First-principles data

Crystal & Symmetry & Case & Theory & Remark & Result & measured \\
\hline
D022 NbPd$_{3}$ & - & neutral vacancy on the Nb sublattice (V$_{Nb}$), Nb-rich environment, 36 atoms per supercell & PBEsol & - & E$_{f}$ 3.07 eV & - \\
Janus SnSSe & P3m1 & two-dimensional structure, 2 ML & PBE+D3(BJ) & doubtful & ionization potential 6.34 eV & - \\
AlGaN2 & P3m1 & neutral Al-on-Ga antisite, 36-atom cell, from the pure elements & PBE & doubtful: it includes the strain energy of another functional's geometry & E$_{f}$ -2.19 eV & - \\
HfSnO4 & P21/c & - & GLLB-SC & - & calculated band gap 4.79 eV & - \\
Bi$_{2}$Sb$_{2}$S$_{3}$Te$_{3}$ & - & neutral vacancy on the Te sublattice (V$_{Te}$) (site 2 of 3) in a sheet, 20-atom supercell & PBE & - & thickness between the outermost atoms 7.429 angstrom; average outward displacement of the defect's nearest neighbors -0.093 angstrom; maximum change in position of a host atom 0.420 angstrom & - \\
WSeTe & R3m & two-dimensional structure, thickness 1 layer & PBE+D3(BJ) & - & energy of cleavage 0.62 J/m^2 & - \\
WPtPd & Imm2 & - & MACE-MPA-0 (machine-learned potential) & - & cell volume per atom 15.3 Å^3/atom & - \\
MoP & P3m1 & S substituting for P, 1 in 18 & MACE-MPA-0 (machine-learned potential) & - & energy of substitution 0.47 eV & - \\
WMoS$_{2}$Se$_{2}$ & P3m1 & neutral Se on the Mo site (Se$_{Mo}$), 24-atom supercell at -1.5% (0001) epitaxial strain & PBE & - & calculated maximum gap around the Fermi energy 0.271 eV; calculated energy of the lowest unoccupied state relative to the highest occupied state 0.080 eV & WMoS2Se2 (alloy, P63/mmc): optical gap = 1.74 eV (nanostructure, UV-Vis absorbance) \\
orthorhombic tridymite (SiO2) & C2221 & (110) surface, 4.3 Å film & PET-OMat-S (machine-learned potential) & - & surface energy per unit area 0.54 J/m^2 & SiO2 (phase not stated): mean surface energy = 0.307 J/m² (silica) \\
As1 Br2 K1 Sn2 & P$\bar{6}$m2 & - & PBE & - & lowest q = 0 optical phonon frequency ν$_{opt}$ (minus sign if imaginary) 42.99 cm⁻¹ & - \\
LaZnSbO & P4/nmm & (100) facet, film thickness 8.4 Å & PBEsol & - & ionization potential 3.00 eV & - \\
rhombohedral Sb & R-3m & (0001) surface, 3.7 Å film & PBE+D3(BJ) & - & ionization potential 5.10 eV & - \\
InGaC$_{3}$N$_{6}$ & R3c & - & rev-vdW-DF2 & - & average electron effective mass 0.92 m_e & - \\
Ga$_{3}$As$_{2}$Sb & I-4m2 & In incorporated on the Ga sublattice (In$_{Ga}$) (next to 4 As), 1-in-15 replacement & B3LYP & - & calculated maximum gap around the Fermi energy 0.831 eV; calculated energy of the lowest unoccupied state relative to the highest occupied state 0.831 eV & - \\
tetragonal germanium dioxide & - & neutral vacancy on the O sublattice (V$_{O}$), 24-atom supercell & PBE & - & average outward displacement of the defect's nearest neighbors -0.036 angstrom; maximum change in position of a host atom 0.101 angstrom & - \\